First-principles data

Q: What does PBEsol give for Al4P2AsSb [Pmm2]?
A: The lattice constant a is 4.025 Å, the lattice constant b is 8.061 Å, the lattice constant c is 5.682 Å, the density is 3.302 g/cm³, the mean distance to the nearest neighbour is 2.434 Å and the shortest distance from Al to its first shell of neighbours is 2.405 Å.

Task: estimate the PBE+D3(BJ) result for HfTe2 [P-3m1, #164].
Answer: lattice constant a 3.884 Å, lattice constant c 6.552 Å, density 8.415 g/cm³, mean distance to the nearest neighbour 2.870 Å, shortest distance from Hf to its first shell of neighbours 2.870 Å and longest distance from Hf to its first shell of neighbours 2.870 Å
In experiments on it, a = 3.949, c = 6.651 Å (octahedral coordination).

Task: estimate the PBEsol result for Nb2O5 [Pmmn, #59] (ε_biax = -1% in the (010) plane).
Answer: lattice constant a 3.779 Å, lattice constant b 13.01 Å, lattice constant c 3.904 Å, density 4.600 g/cm³, mean distance to the nearest neighbour 1.863 Å and shortest distance from O to its first shell of neighbours 1.799 Å
In the lab, unstrained Nb2O5 (monoclinic) shows a density of 4.6 g/cm³.

Q: What does PBEsol give for In2GaAlN4 [I-4]?
A: The lattice constant a is 4.732 Å, the lattice constant c is 9.280 Å, the density is 6.111 g/cm³, the mean distance to the nearest neighbour is 1.971 Å, the shortest distance from N to its first shell of neighbours is 1.899 Å and the longest distance from N to its first shell of neighbours is 2.157 Å.

Q: What does PBE+U give for V4BaNa2O12 [P4/mmm, #123]?
A: The lattice constant a is 8.147 Å and the lattice constant c is 5.665 Å.

Task: estimate the PBEsol result for L12 MnNi3 [Pm-3m] (-0.5% biaxial strain in the (111) plane).
Answer: lattice constant a 3.496 Å, density 8.979 g/cm³, mean distance to the nearest neighbour 2.466 Å, shortest distance from Ni to its first shell of neighbours 2.466 Å, longest distance from Ni to its first shell of neighbours 2.478 Å and strain normal to the (111) plane 0.258 %
Measurements on unstrained MnNi3 (Pm-3m) find a = 3.59 Å (295 K).

Q: What does PBE give for CsCl-type RhIn [Pm-3m]?
A: The lattice constant a is 3.239 Å, the density is 10.64 g/cm³ and the mean distance to the nearest neighbour is 2.805 Å.
Measurements on it find a = 3.196 Å (diffraction).

Q: What does PBE give for Sn3Pb4S5Se2 [R3m, #160] (ε_biax = -3% in the (0001) plane)?
A: The lattice constant a is 4.115 Å, the lattice constant c is 74.93 Å, the density is 6.814 g/cm³, the mean distance to the nearest neighbour is 2.947 Å, the shortest distance from S to its first shell of neighbours is 2.906 Å and the longest distance from S to its first shell of neighbours is 2.986 Å.

Q: What does PBE give for TaBiBa2O6 [P4/mmm, #123]?
A: The lattice constant a is 4.321 Å, the lattice constant c is 8.697 Å, the density is 7.779 g/cm³ and the mean distance to the nearest neighbour is 2.271 Å.

Q: What does PBE give for Er2FeGa8 [P4/mmm]?
A: The lattice constant a is 4.223 Å and the lattice constant c is 11.12 Å.
In experiments on it, a = 4.221, c = 11.05 Å (Ho2CoGa8 type).

Q: What does PBEsol give for a sheet of Mo3S4Se2?
A: The lattice constant a is 3.182 Å, the lattice constant b is 16.50 Å, the mean distance to the nearest neighbour is 2.416 Å and the height between the outermost atoms is 3.458 Å.

Q: What does PBEsol give for Pd2GeSi [Pmn21]?
A: The lattice constant a is 3.434 Å, the lattice constant b is 5.730 Å, the lattice constant c is 6.171 Å, the density is 8.576 g/cm³, the mean distance to the nearest neighbour is 2.466 Å and the shortest distance from Si to its first shell of neighbours is 2.425 Å.